DFT results

LDA run on SnSSe [P21/m, no. 11] finished: calculated widest band gap in the vicinity of the Fermi level = 0.652 eV, calculated electronic gap between occupied and empty levels = 0.652 eV; vs experiment: SnSSe (alloy, P-3m1): band gap = 1.59 eV (nanostructure, diffuse reflectance)
revPBE run on PbSiC2 [P3m1, no. 156] finished: calculated widest band gap in the vicinity of the Fermi level = 0.581 eV, calculated electronic gap between occupied and empty levels = 0.581 eV
HSEsol run on Bi2Sb2Se3Te3, two-dimensional (2D) nanosheet finished: calculated widest band gap in the vicinity of the Fermi level = 1.245 eV, calculated electronic gap between occupied and empty levels = 1.245 eV
PBEsol run on dolomite-type MgB2SnO6, Si-for-B substitution (Si_B), 12.5% Si doping finished: calculated widest band gap in the vicinity of the Fermi level = 3.200 eV, calculated electronic gap between occupied and empty levels = 0.000 eV